Simulation summary

HSE06 with spin-orbit coupling where it matters, over all directions predicts that HgSiN2 in Pna2_1 has a mean electron mass of 0.33 electron masses.
DFT (r2SCAN) gives Ba2NiZr3F20 in P1 a density of 4.10 g/cm³, an energy above competing phases of 55 meV/atom and a cohesive energy of 5.31 eV/atom.
DFT (r2SCAN) predicts that the point defect Br_i in Ni5Si3 in P6_3/mcm has a binding energy of one added Br atom of -3.65 eV, a volume that one added Br atom takes up of 23.9 Å³ and a change of the cell's net moment with one Br atom added of 0.00 μB.
DFT (PBEsol) predicts that the (10-10) surface of Hf3Ti2Ge3 in P63/mcm has a work function of 4.59 eV.
r2SCAN+rVV10 predicts that Li4Hf3S8 in R-3m has a density of 4.59 g/cm³, an energy above competing phases of 41 meV/atom and a cohesive energy of 5.13 eV/atom.
DFT (r2SCAN) gives Cs2PdAs2(110) in Cmcm a surface energy of 0.20 J/m².
hybrid DFT (HSE06) gives AgHg2InSe4 in I-42m a theoretical band gap of 0.36 eV.
r2SCAN+rVV10 gives Ba2GeSb4S10 in P4_2/mbc a volume of 25.9 Å³ per atom. Measurements on it find a volume of 25.66 Å³/atom (293 K, diffraction).
DFT (r2SCAN) gives the (210) surface of HfCuGe in Pnma an adsorption energy of F by r2SCAN of -2.214 eV.
DFT (r2SCAN) predicts that MnHf14ZrO32 in P1 has a density of 9.54 g/cm³, an energy above competing phases of 24 meV/atom and a cohesive energy of 7.60 eV/atom.
r2SCAN+rVV10 predicts that chalcopyrite copper indium ditelluride(101) has a surface energy of 0.53 J/m².
DFT (r2SCAN) predicts that the (110) surface of BaZn2Si2O7 in Cmcm (remark: about 1.4 eV less on a face of like energy) has a semilocal electron affinity of 3.09 eV and a semilocal ionisation energy of 7.11 eV.
DFT (r2SCAN) predicts that CaLaCo4Ge4(001) in P4/mmm has a surface energy of 1.09 J/m².
r2SCAN+rVV10 predicts that Sr3MgCd3 in C2/m has a bulk modulus of 28 GPa.
DD-RSH-CAM predicts that Nd2Hf2O7 in Fd-3m (remark: 4f levels left out) has a theoretical band gap of 6.73 eV. Measurements on it find a band gap of 5.0 eV (single crystal, ultraviolet absorption).
r2SCAN+rVV10 gives PbBi4S7 in Cm an energy of formation of -0.48 eV per atom.
DFT (r2SCAN) predicts that LiSrSb in Pnma has a bulk modulus of 36 GPa.
DFT (r2SCAN) predicts that Hf3Cu4Si4 in Immm has a net moment of 0.00 μB per atom.
DFT (r2SCAN) gives Ti3MnCo4 in R-3m a density of 6.97 g/cm³, an energy above competing phases of -5 meV/atom, a cohesive energy of 4.93 eV/atom and a states at Fermi level of 0.40 per eV per atom.
DFT (r2SCAN) predicts that Pd5GaAs(100) in P4/mmm has a surface energy of 1.33 J/m².
HSE06+D3 predicts that Ga2Se5 in C2/m has a theoretical band gap of 1.77 eV.
r2SCAN, harmonic gives Ga2MoO6 in P4_2/mnm a lowest optical phonon at Γ (negative if imaginary) by r2SCAN of 25 cm⁻¹, a highest phonon at Γ without the LO shift by r2SCAN of 842 cm⁻¹, a lowest phonon among the waves that double the cell (negative if imaginary) by r2SCAN of 6 cm⁻¹, a most imaginary phonon (negative, or 0 if there is none) by r2SCAN of 0 cm⁻¹, a top of the phonon spectrum by r2SCAN of 845 cm⁻¹ and a mean phonon frequency by r2SCAN of 381 cm⁻¹.
DFT (r2SCAN) gives LaCoGe in P4/nmm a largest atomic moment of 1.48 μB, a magnetisation of 0.00 T, a size of the spin polarisation at Fermi level of 0.00 % and a lead of parallel spins over the best other order of -33.4 meV per magnetic atom.
DFT (r2SCAN) predicts that Bi2GeO5 in Cmc2_1 (remark: no self-trapped carrier was found) has an electron self-trapping energy of 0.00 eV.